{"compound": "Zr5Rh6Zn", "space_group": "Immm", "method": "DFT-r2SCAN", "electrons per atom (filled shells, Zr 4d)": 2.9, "band centre from the Fermi level (filled shells, Zr 4d) [eV]": -3.18, "electrons per atom (filled shells, Rh 4d)": 8.4, "band centre from the Fermi level (filled shells, Rh 4d) [eV]": -3.20, "electrons per atom (filled shells, Zn 3d)": 10, "band centre from the Fermi level (filled shells, Zn 3d) [eV]": -7.35}
{"compound": "BaPd₂SbSn", "space_group": "P2₁/m", "method": "DFT-r2SCAN", "states at Fermi level with spin-orbit coupling [per eV per atom]": 0.51}
{"compound": "Br₆CeCs₂Na double perovskite", "method": "DFT-HSE06", "calculated band gap [eV]": 4.80}
{"compound": "Ag3PdBr6Cl2", "space_group": "C2/m", "method": "r2SCAN+rVV10", "electrons per atom (filled shells, Ag 4d)": 9.8, "band centre from the Fermi level (filled shells, Ag 4d) [eV]": -2.81, "electrons per atom (filled shells, Pd 4d)": 8.6, "band centre from the Fermi level (filled shells, Pd 4d) [eV]": -4.04, "electrons per atom (filled shells, Br 4p)": 5.3, "band centre from the Fermi level (filled shells, Br 4p) [eV]": -2.73}
{"compound": "Ba₂F₆Zn", "space_group": "P2₁/c", "method": "DFT-r2SCAN", "bulk over shear modulus": 2.22, "longitudinal sound speed [km/s]": 3.54, "transverse sound speed [km/s]": 1.88, "mean sound speed [km/s]": 2.10, "Debye temperature [K]": 243, "minimum lattice thermal conductivity [W/(m K)]": 0.61}
{"compound": "Ti6CuSe2", "space_group": "P-62m", "method": "DFT-r2SCAN", "elastic constant (C11) [GPa]": 245, "elastic constant (C12) [GPa]": 104, "elastic constant (C13) [GPa]": 88.0, "elastic constant (C33) [GPa]": 212, "elastic constant (C44) [GPa]": 78.4}
{"compound": "Ca₂GaO₆Ru", "space_group": "P2₁/c", "method": "DFT-r2SCAN", "electrons per atom (filled shells, Ga 4s)": 0.5, "band centre from the valence band top (filled shells, Ga 4s) [eV]": -7.02, "electrons per atom (filled shells, Ga 4p)": 0.7, "band centre from the valence band top (filled shells, Ga 4p) [eV]": -4.78, "electrons per atom (filled shells, Ru 4d)": 5.6, "band centre from the valence band top (filled shells, Ru 4d) [eV]": -4.33}
{"compound": "GeMg₂P₂Rh₅", "space_group": "P4/mbm", "method": "DFT-r2SCAN", "states at the Fermi level [per eV per atom]": 0.33}
{"compound": "KLiPuSe3", "space_group": "Cmcm", "method": "r2SCAN+rVV10", "band centre from the valence band top (filled shells, Se 4p) [eV]": -1.70}
{"compound": "Rb3K2TlI6", "space_group": "C2/m", "method": "r2SCAN+rVV10", "volume [Å³/atom]": 45.6}
{"compound": "IO₆Ra₂Rb", "space_group": "R3̄", "method": "DFT-r2SCAN", "electron density of states mass [m_e]": 0.46, "effective density of conduction states at 300 K [per cm³]": 7.8e+18, "distance to the next conduction band [eV]": 2.46, "hole mass [m_e]": 3.7, "hole density of states mass [m_e]": 7.5, "effective density of valence states at 300 K [per cm³]": 5.1e+20}
{"compound": "MgNa₂O₆Rh₂", "space_group": "C2/m", "method": "DFT-r2SCAN", "states at the Fermi level per eV per atom of its element (Rh 4d)": 0.53, "states at the Fermi level per eV per atom of its element (O 2p)": 0.14}
{"compound": "CoMnN₂", "space_group": "R3m", "method": "DFT-r2SCAN", "spin polarisation at Fermi level [%]": -65}
{"compound": "orthorhombic InLiSe₂", "method": "r2SCAN+rVV10", "elastic constant (C44) [GPa]": 13.3, "elastic constant (C55) [GPa]": 11.9, "elastic constant (C66) [GPa]": 14.5}
{"compound": "L11 CoPt", "method": "DFT-r2SCAN", "formation energy [eV/atom]": -0.05, "experimental value": "CoPt (P4/mmm): formation enthalpy = -25 kJ/mol, or -0.13 eV/atom (thermochemical compilation)"}
{"compound": "CeSTe₂", "space_group": "Cmcm", "method": "r2SCAN+rVV10", "volume [Å³/atom]": 28.1}